DFT results

cubic LaHg2Zn (Fm-3m) / PET-MAD-S 1.6 (machine-learned potential) (remark: without LO-TO splitting) / ω_max(Γ) 124 1/cm
tetragonal Ti4ZnRh (P4/nmm), at 8 GPa / PBEsol / N(E) within ~0.4 eV of E_F 0.697 states/eV per atom
cubic Ru3Ga (Pm-3m) / SevenNet-0 (machine-learned potential) / bulk modulus B_0 254 GPa
tetragonal Ag2FeCuP2O8 (P-4), +1.5% uniaxial strain along [001] / PBEsol / volume per atom 13.2 Å³/atom
rhombohedral Cs5AgAs2 (R-3m) / PBEsol+D3(BJ) / harmonic average of the effective mass of holes over crystal directions 0.627 m0
rhombohedral Sc2MnZrO6 (R3) / r2SCANh / calculated energy band gap 3.81 eV
C2As2F12N2Te4 (P21/c), at 4 GPa / r2SCAN+D3(BJ) (remark: doubtful) / harmonic average of the effective mass of holes over crystal directions 1.935 m0
LaCuO3 (Pm-3m) / PBEsol / volume per atom 11.1 Å³/atom [observed: LaCuO3 (P4/mmm): volume = 11.59 Å³/atom (diffraction)]
tetragonal Co4InSn2Sb (I4/mmm) / HSE06 (remark: without LO-TO splitting) / ω_max(Γ) 248 1/cm
CO2-III (Cmce), at 6 GPa / r2SCAN+D3(BJ) / harmonic average of the effective mass of holes over crystal directions 2.016 m0
UAuAs2 (P4/nmm) / HSE06 / N(E) within ~0.2 eV of E_F 0.322 states/eV per atom / spin polarization P close to the Fermi level 40.09 % / maximum atom-resolved spin moment 2.018 μ_B
hexagonal delafossite ScCuO2, +1.5% uniaxial strain along [0001] / PBEsol (remark: doubtful) / harmonic average of the effective mass of holes over crystal directions 1.912 m0
hexagonal Ta2WPtSe8 (P-6m2) / LDA (remark: doubtful: it includes the strain energy of another functional's geometry) / enthalpy of formation -0.54 eV/atom
cubic Cd3ZnS4 (P-43m) / PBEsol (remark: doubtful) / ⟨ε_∞⟩ 6.369 / long-wavelength index of refraction (isotropic average) 2.524
TaTi3P2 (I4mm) / r2SCAN / C44 95.73 GPa / Voigt-Reuss-Hill Poisson ratio ν_VRH 0.273 / longitudinal acoustic velocity (polycrystalline average) 6.540 km/s / S-wave velocity of the polycrystalline material 3.658 km/s / elastic-constant Debye temperature T_D 494.3 K
tetragonal SrLaAlO4 (I4mm) / evGW0@r2SCAN / calculated smallest direct gap 5.581 eV
orthorhombic Nb2WReS8 (Pmm2), on the lattice of Nb2WReSe8 / PBEsol / N(E) within ~0.4 eV of E_F 0.481 states/eV per atom / maximum atom-resolved spin moment 0.000 μ_B
monoclinic SrCaO4 (C2) / r2SCAN / volume per atom 14.0 Å³/atom
tetragonal Zr4N5 (I4/m), -0.8% biaxial strain in the (001) plane / PET-OMAD-S (machine-learned potential) / strain energy 1.740 meV atom⁻¹ / avg. in-plane stress (+ = tension) -2.753 GPa
orthorhombic CsRb3P2Br10 (Pmm2), at 1 GPa / optB88-vdW (remark: doubtful) / electron effective mass 0.60 m0
cubic NaPbMnH6 (F-43m) / PBEsol / N(E) within ~0.2 eV of E_F 0.362 states/eV per atom / spin polarization P close to the Fermi level -100 % / maximum atom-resolved spin moment 2.026 μ_B
cubic CoRu7 (Fm-3m) / HSE06 (remark: doubtful: it includes the strain energy of another functional's geometry) / enthalpy of formation 0.29 eV/atom
hexagonal HoCo3Cu2 (P6/mmm) / PBEsol+SOC / magnetization M 1.23 μ_B/atom
SiO2 (P6322), -0.8% uniaxial strain along [0001] / r2SCAN / electron effective mass 0.57 m0 [observed: SiO2 (amorphous): electron mass = 0.5 m_e (film, tunnelling effective mass, thermally grown thin oxide, Fowler-Nordheim tunnelling)]
monoclinic In3AsS3 (Cm), -2.25% biaxial strain in the (010) plane / r2SCAN / strain energy 6.232 meV atom⁻¹ / avg. in-plane stress (+ = tension) -1.560 GPa
orthorhombic AlWTiHf2N5 (Imm2), -1% uniaxial strain along [010] / r2SCAN / d_max from Hf to its first coordination shell 2.306 Å / average transverse strain 0.213 %
FeRh2Al3 (P4/mmm), +1.8% shear strain between [100] and [001] / r2SCAN / N(E) within ~0.2 eV of E_F 0.359 states/eV per atom / strain energy 1.711 meV atom⁻¹ / stress in shear 2.418 GPa
orthorhombic Mn3Fe2Ni2 (Imm2), at 10 GPa / PBEsol (remark: doubtful) / magnetization M 0.22 μ_B/atom
rhombohedral NbNi4 (R-3m) / PET-OMat-S (machine-learned potential) / bulk modulus B_0 176 GPa
rhombohedral VTe2 (R3m), at 1.5 GPa / rev-vdW-DF2 / volume per atom 24.0 Å³/atom [observed: VTe2 (C2/m) at ambient pressure: volume = 24.47 Å³/atom (diffraction)]
tetragonal NpCo2Ge2 (I4/mmm) / PET-OMat-S (machine-learned potential) / lowest optical-branch frequency at the BZ center (negative for an imaginary mode) 104.7 1/cm
RbLiCuSe2 (I-4m2) / PBEsol / N(E) within ~0.2 eV of E_F 0.618 states/eV per atom / Hill-averaged shear modulus G_H 13.52 GPa / Hill-averaged Young's modulus 35.40 GPa / C11 52.10 GPa / C12 17.67 GPa / C13 27.58 GPa